Simulation summary

With HSE03, we obtain for ordered In₀.₂₅Ga₀.₇₅S [P3m1, #156] a calculated widest gap near the Fermi level of 1.964 eV and a calculated gap between filled and empty levels of 1.964 eV.
Calculations on the (112̄0) surface of ordered Hf₀.₅Ti₀.₅Sb₀.₅P₀.₅ [P6₃mc, #186] (3.7-Å-thick slab) with DFT (PBE) yield a surface energy of 1.06 J/m².
In the lab, NTa (P63/mmc) shows a = 3.048, c = 4.918 Å (diffraction). Calculations on NTa [P6₃/mmc, #194] with r2SCAN meta-GGA yield a lattice constant a of 2.952 Å and a lattice constant c of 5.645 Å.
With DFT (PBEsol), we obtain for a Sb-on-Sn substitution in HfS₄Sn [Imma, #74] (site fraction 1/4) a substitution energy of 0.63 eV.